| Crystal | Space group | System | Functional | Remark | Result | experiment |
|---|---|---|---|---|---|---|
| Ni3P | I-4 | - | r2SCAN+rVV10 | - | bulk modulus 229 GPa | bulk modulus 195 GPa (schreibersite, 298 K, isothermal, third-order Birch-Murnaghan fit, powder and single-crystal data, synchrotron XRD compression) |
| hexagonal close-packed Os | - | - | PBE | - | longitudinal speed of sound 5.82 km/s; transverse speed of sound 3.44 km/s; Debye temperature 467 K | longitudinal speed of sound 5750 m/s (polycrystal, 293 K), transverse speed of sound 3340 m/s (hcp), Debye temperature 500 K (low-temperature value) |
| Cu3Au-type PdCu₃ | - | - | BEEF-vdW, with its ensemble's spread | - | formation energy -0.10 eV per atom | - |
| defect chalcopyrite CdGa₂S₄ | I-4 | on the r2SCAN structure | an optimally tuned hybrid with spin-orbit coupling | - | computed band gap 3.81 eV | band gap 3.44 eV |
| BaV2O5(SeO3) | Pnma | - | r²SCAN | - | cohesive energy 5.38 eV per atom | - |
| delafossite AgInO₂ | R-3m | - | HSE06 | - | volume 14.8 Å³ per atom | volume 14.63 Å³/atom (diffraction) |
| AlB2-type MgB₂ | P6/mmm | - | optB88-vdW | - | isotropic shear modulus 118 GPa; isotropic Young's modulus 280 GPa; isotropic Poisson's ratio 0.185; elastic constant C11 424 GPa; elastic constant C12 56.5 GPa; elastic constant C13 35.3 GPa | shear modulus 115.3 GPa (ceramic, resonant ultrasound spectroscopy), Young's modulus 273.5 GPa (ceramic, resonant ultrasound spectroscopy), Poisson's ratio 0.183 (ceramic, resonant ultrasound spectroscopy) |
| Heusler Mn2VAl | Fm-3m | - | rev-vdW-DF2 | - | magnetic moment 0.50 μB per atom | saturation moment per atom 0.5 μB (L2_1 Heusler) |
| 1T-VSe₂ | - | - | RPBE | in its own antiferromagnetic order | magnetic moment 0.00 μB per atom | - |
| hexagonal Ce₃Ga₃Ge₂O₁₀S₃ | P-62c | - | r²SCAN | - | volume 15.7 Å³ per atom | - |
| orthorhombic KV₄O₁₀ | Cmcm | - | HSE06+D3 | - | lattice constant a 3.617 Å; lattice constant b 11.408 Å; lattice constant c 18.588 Å | a = 3.678, b = 11.612, c = 18.633 Å (diffraction, on the paper's own axes) |
| BeAl2O4 | Pnma | - | rVV10 | - | volume 8.4 Å³ per atom | volume 8.12 Å³/atom (298 K, diffraction) |
| tetragonal U₃Si | I4/mcm | - | optB88-vdW | - | volume 19.6 Å³ per atom | volume 19.77 Å³/atom (diffraction) |
| Zn2In2S5 | R3m | - | HSE06+D3 | - | computed least direct gap 1.09 eV | band gap 2.7 eV (IIIa, 300 K, direct, E perpendicular to c, absorption) |
| orthorhombic CrB | - | - | PBE0 | - | volume 8.3 Å³ per atom | volume 8.55 Å³/atom (diffraction) |
| trigonal EuCd₂P₂ | P-3m1 | - | rev-vdW-DF2 | - | magnetic moment 1.40 μB per atom | saturation moment per atom 1.38 μB (trigonal CaAl2Si2-type, 1.8 K, magnetometry) |
| full-Heusler Ru₂MnGe | - | - | MS2 | - | formation energy -0.40 eV per atom | - |
| CdCl2-type NiI₂ | - | - | r2SCAN+U+rVV10, with HSE06's ε∞ | - | static dielectric constant 7.2 | static permittivity 8 (in the basal plane, infrared reflectivity) |
| rhombohedral InF₃ | R-3c | - | r2SCAN0 | - | volume 15.3 Å³ per atom | volume 15.19 Å³/atom (diffraction) |
| monoclinic WO3 | P21/c | - | BLYP | - | volume 14.7 Å³ per atom | volume 13.22 Å³/atom (diffraction) |
| spinel ZnCo₂O₄ | - | - | RPBE | - | formation energy -1.04 eV per atom | - |
| rock-salt AgCl | Fm-3m | - | r2SCAN+rVV10 | - | formation energy -0.67 eV per atom | formation enthalpy -127.1 kJ/mol (chlorargyrite, 298.15 K) |
| calcite-type FeBO₃ | - | - | revPBE+D3 | D3 may have made this false | highest phonon at Γ with LO-TO splitting 1261 cm⁻¹ | - |
| copper metaborate CuB₂O₄ | - | - | HSE06 | - | static dielectric constant 5.8 | static permittivity 5.3 (tetragonal, ceramic, 293 K, terahertz time domain spectroscopy) |
| TlAgTe2 | I-4m2 | - | HSE06+D3 | - | lattice constant a 3.406 Å; lattice constant c 18.748 Å | a = 3.92, c = 15.22 Å (298 K) |
| triclinic TlInP₂Se₆ | P-1 | - | r2SCAN+rVV10 | - | formation energy -0.37 eV per atom | - |
| tetragonal HfAg | P4/nmm | on the r2SCAN structure | RPA | - | cohesive energy 4.63 eV per atom | - |
| orthorhombic BaTm₂ZnO₅ | Pnma | - | r2SCAN+rVV10 | 4f levels left out | computed least direct gap 3.64 eV | - |
| Ba9SrTi10O30 | P4 | - | LDA | - | computed band gap 1.85 eV | - |
| SmScO3 | Pnma | - | RPBE | - | elastic constant C33 264 GPa; elastic constant C44 77.1 GPa; elastic constant C66 93.6 GPa | - |
| galena (PbS) | Fm-3m | - | rVV10 | - | longitudinal speed of sound 3.65 km/s; transverse speed of sound 2.05 km/s; Debye temperature 218 K | longitudinal speed of sound 3460 m/s (NaCl type), transverse speed of sound 1900 m/s (300 K, ultrasonic pulse-echo), Debye temperature 227 K (200 K, calorimetric) |
| orthorhombic Th₂Se₅ | Pbcn | on the r2SCAN structure | DD-RSH-CAM with spin-orbit coupling | - | computed band gap 1.24 eV | - |